Computed values

| Compound | Symmetry | System | Functional | Remark | Result | expt. |
|---|---|---|---|---|---|---|
| CrGa₄ | C2/m, #12 | -1% biaxial strain in the (001) plane | DFT-LDA | - | calculated band gap 0.00 eV | - |
| HfNiSi₂ | Pmn2₁, #31 | +1.5% biaxial strain in the (001) plane | GGA-PBEsol | - | longest distance from Ni to its first shell of neighbours 2.568 Å; strain normal to the (001) plane -1.148 % | - |
| β-indium monoselenide | - | - | DFT-LDA | - | bulk modulus 34 GPa | InSe (3-layer polytype, R3m): bulk modulus 35 GPa (ultrasonic measurement) |
| CaPbAl₄Se₈ | P422, #89 | - | PET-MAD-S 1.6 (machine-learned potential) | - | formation energy -1.17 eV/atom | - |
| W₂Mo₂Ru₃Rh | Pm, #6 | - | r²SCAN | - | density of states within about 0.2 eV of the Fermi level 0.752 states/eV per atom | - |
| SnSi7 | P3m1 | +1% biaxial strain in the (0001) plane | GGA-PBEsol | - | volume 22.0 Å³/atom | - |
| PdTi₃Ge₂Si₂ | Pm, #6 | - | revPBE | - | volume 16.7 Å³/atom | - |
| double perovskite MgLa₂TiO₆ | - | at 3 GPa | GGA-PBE | - | longest distance from O to its first shell of neighbours 2.081 Å; change in volume -2.000 % | - |
| 15R-silicon carbide | - | - | optB88-vdW | - | calculated smallest direct gap 3.409 eV | SiC (3C, F-43m): smallest direct gap 5.8 eV (X5v-X1c critical point transition, assigned with band calculation, reflectivity) |
| ordered Ga₀.₂₅Al₀.₇₅N | Pm, #6 | +2.25% biaxial strain in the (001) plane | GGA-PBEsol | - | lowest optical phonon at the zone centre (negative if imaginary) 177.1 cm⁻¹; mean electronic relative permittivity 4.940; long-wavelength refractive index (mean over directions) 2.223 | - |
| Na₃HfF₈ | Cmcm, #63 | -1.5% biaxial strain in the (010) plane | GGA-PBE | - | energy relative to the unstrained cell 2.125 meV/atom; mean in-plane stress, positive in tension -1.024 GPa | - |
| BeSnO₂ | I4̄2d, #122 | on the lattice of BeZnO2 | GGA-PBEsol | - | calculated band gap 0.00 eV | - |
| KCo2In9 | P6/mmm | at 1 GPa | GGA-PBE | - | lattice constant a 8.819 Å; lattice constant c 4.255 Å; density 6.898 g/cm³; mean distance to the nearest neighbour 2.805 Å; shortest distance from In to its first shell of neighbours 2.546 Å; longest distance from In to its first shell of neighbours 3.283 Å | KCo2In9 (P6/mmm) at ambient pressure: a = 8.791, c = 4.236 Å (293 K, diffraction) |
| ordered Hg₀.₂₅Zn₀.₇₅Te | Cm, #8 | - | Stillinger-Weber (force field) | - | volume 29.6 Å³/atom | - |
| A7 antimony | - | +2.25% biaxial strain in the (0001) plane | GGA-PBEsol | - | lowest optical phonon at the zone centre (negative if imaginary) 66.64 cm⁻¹ | - |
| NiMn | R-3m | -3% biaxial strain in the (0001) plane | MEAM (force field) | - | energy relative to the unstrained cell 22.26 meV/atom; mean in-plane stress, positive in tension -10.94 GPa | - |
| barium aluminum tantalate (Ba₂AlTaO₆) | P4/mmm, #123 | - | rSCAN | doubtful | hole mass (harmonic mean over directions) 1.380 m_e | - |
| cubic Laves phase ZrFe₂ | - | - | RPBE | - | magnetic moment 1.00 μB/atom | saturation moment per atom 1.04 μB (cubic Laves, polycrystal, 4.2 K, saturation magnetization) |
| Co₂PdPtCu₄ | P4mm, #99 | - | GGA-PBEsol | - | magnetic moment 0.49 μB/atom | - |
| Sn2GeSeTe2 | P-3m1 | +0.8% biaxial strain in the (0001) plane | BLYP | - | mean in-plane stress, positive in tension 0.536 GPa | - |
| SnSi4Ge5 | I-4 | +2% uniaxial strain along [100] | PET-OMat-S (machine-learned potential) | - | volume 23.5 Å³/atom | - |
| HfZr₃CN₃ | P3m1, #156 | - | r²SCAN | - | lattice constant a 3.197 Å; lattice constant c 11.02 Å; density 8.620 g/cm³; mean distance to the nearest neighbour 2.279 Å; shortest distance from Zr to its first shell of neighbours 2.280 Å; longest distance from Zr to its first shell of neighbours 2.363 Å | - |
| CdI2-type hafnium disulfide | - | -1% biaxial strain in the (0001) plane | GW (G0W0 from PBE) | - | calculated band gap 1.69 eV | unstrained HfS2 (1T, CdI2-type, P-3m1): band gap 1.99 eV (300 K, optical absorption) |
| β-cobalt | - | - | GGA-PBEsol | - | density of states within about 0.2 eV of the Fermi level 1.145 states/eV per atom; mean Fermi velocity 3.726 10⁵ m/s; spin polarisation near the Fermi level -73.67 %; largest spin moment on one atom 1.587 μB | Co (cubic close-packed (fcc), nanocrystalline, Fm-3m): ordered moment 1.8 μB (film, 21.6 nm, for Co, 300 K, SQUID magnetometry) |